First-principles data

At the r²SCAN level, Na2Au2In (R-3m) shows a volume of 21 Å³/atom.
When LuCuSi (P63/mmc) is measured, the volume is 17.33 Å³/atom (diffraction). At the r²SCAN level, LuCuSi (P6_3/mmc) shows a volume of 17 Å³/atom.
As measured, PdS2 (Pbca) has a volume of 18.99 Å³/atom (diffraction). According to r2SCAN+rVV10, palladium disulfide (C2/m) has a volume of 18 Å³/atom.
At the HSE level, LaAlF6 (R-3m) shows a volume of 12 Å³/atom.
When FeAlF5 (Immm) is measured, the volume is 11.71 Å³/atom (diffraction). According to r2SCAN+U, FeAlF5 (Immm) has a volume of 12 Å³/atom.
At the r2SCAN+rVV10 level, ordered Cs0.5K0.5PdF3 (Fm-3m) shows a volume of 16 Å³/atom.
As measured, Ba0.5Sr0.5Fe2O4 (P-31m) has a volume of 14.88 Å³/atom (diffraction). At the GGA-PBE level, ordered Ba0.5Sr0.5Fe2O4 (P-31m) shows a volume of 15 Å³/atom.
According to r²SCAN, Rb4CuO4 (P-1) has a volume of 21 Å³/atom.
According to r²SCAN, LiNb3Br4 (P-1) has a volume of 24 Å³/atom.
At the r²SCAN level, Mn4FeCo7Si4 (Amm2) shows a volume of 11 Å³/atom.
According to r2SCAN+rVV10, hafnium oxysulfide (R-3m) has a volume of 16 Å³/atom.
At the r2SCAN+rVV10 level, B14Se5 (C2) shows a volume of 13 Å³/atom.
At the r²SCAN level, ThCo2Ge2 (I4/mmm) (no spin) shows a volume of 16 Å³/atom.
At the r²SCAN level, PdSnF8 (C2/m) shows a volume of 13 Å³/atom.
According to r2SCAN+U, BaVF7 (P312) has a volume of 14 Å³/atom.
At the r²SCAN level, YIr2PtGa2 (Cmmm) shows a volume of 17 Å³/atom.
According to r²SCAN, NaGaTi2O6 (Amm2) (no spin) has a volume of 12 Å³/atom.
According to r2SCAN+rVV10, Y(OH)S·H2O (Pmm2) has a volume of 11 Å³/atom.
At the r²SCAN level, La3FeN4H (I4/mcm) shows a volume of 14 Å³/atom.
According to r2SCAN+rVV10, Hg3NbF6 (P-31m) has a volume of 16 Å³/atom.
According to HSE, Cs3Ag2AuP2 (C2/m) has a volume of 33 Å³/atom.
At the r2SCAN+D4 level, (CNCl)(CCl4) (P2_1/m) shows a volume of 25 Å³/atom.
Measurements on YbAgSb (Pnma) find a volume of 24.57 Å³/atom (diffraction). According to GGA-PBE, YbAgSb (Pnma) has a volume of 25 Å³/atom.
At the r²SCAN level, Pa3Au (Cccm) shows a volume of 24 Å³/atom.